{"compound": "NiCuZnAl", "space_group": "F-43m, #216", "method": "r2SCAN+rVV10", "volume [Å³ per atom]": 12.0}
{"compound": "YSc3Ge4", "space_group": "Cm", "method": "r2SCAN+SOC", "volume [Å³ per atom]": 20.0}
{"compound": "SrSiAs2", "space_group": "I-42d, #122", "method": "HSE06", "volume [Å³ per atom]": 25.4}
{"compound": "TaRh2B4", "space_group": "Immm, #71", "system": "-0.75% axial strain in the [001] direction", "method": "SOGGA11", "volume [Å³ per atom]": 9.7}
{"compound": "CoRh3Si8", "space_group": "Pm-3m, #221", "method": "r2SCAN", "volume [Å³ per atom]": 14.3}
{"compound": "VSb4", "space_group": "C2/c", "method": "rMS-RPBEl", "remark": "doubtful: it relaxed to a cell whose proportions differ from the given one's by over 8%", "volume [Å³ per atom]": 28.7}
{"compound": "AgCu5", "space_group": "P4/mmm", "system": "-1.5% uniaxial strain along [110]", "method": "PBEsol", "volume [Å³ per atom]": 12.2}
{"compound": "Mg3TaNb2Pt6", "space_group": "Cmmm, #65", "method": "r2SCAN", "volume [Å³ per atom]": 15.8}
{"compound": "CuNbF6", "space_group": "Fm-3m, #225", "method": "SevenNet-l3i5+D3(BJ) (machine-learned potential)", "volume [Å³ per atom]": 17.2}
{"compound": "NiAs-type CoS", "space_group": "P63/mmc, #194", "method": "HSE03", "volume [Å³ per atom]": 12.3, "experiment": "volume 12.66 Å³/atom (diffraction)"}
{"compound": "Sn6STe5", "space_group": "P-3m1, #164", "system": "pressurized to 3 GPa", "method": "SG4", "volume [Å³ per atom]": 27.7}
{"compound": "CdSiN2", "space_group": "I-42d, #122", "system": "(001) in-plane biaxial strain of +1.2%", "method": "LDA", "volume [Å³ per atom]": 11.5}
{"compound": "Mo2W2Se7S", "space_group": "Cm, #8", "method": "rVV10", "volume [Å³ per atom]": 21.0}
{"compound": "MgHgSn2As3P", "space_group": "P1, #1", "system": "(001) in-plane biaxial strain of +1.5%", "method": "PET-OMat-S (machine-learned potential)", "volume [Å³ per atom]": 28.7}
{"compound": "Ga2Al2N3Sb", "space_group": "Amm2, #38", "method": "r2SCAN", "volume [Å³ per atom]": 15.9}
{"compound": "α-PbO2-type SnO2", "system": "(001) in-plane biaxial strain of +0.8%", "method": "r2SCAN", "volume [Å³ per atom]": 12.0, "experiment": "unstrained SnO2 (P42/mnm): volume 11.92 Å³/atom (diffraction)"}